DFT results

rutile-type SiO2
functional: HSE03
computed band gap: 6.95 eV
expt.: optical gap 8.75 eV (single crystal, 290 K, optical absorption threshold)

2H-CuAlO2 (P63/mmc), at 4 GPa
functional: GGA-PBE
computed band gap: 2.05 eV

Zn2SSe (P3m1)
functional: GW (G₀W₀@PBEsol)
computed band gap: 2.61 eV

hexagonal MoSeTe (#187), (0001)-plane biaxial strain: -1%
functional: HSE06@PBE
computed band gap: 1.09 eV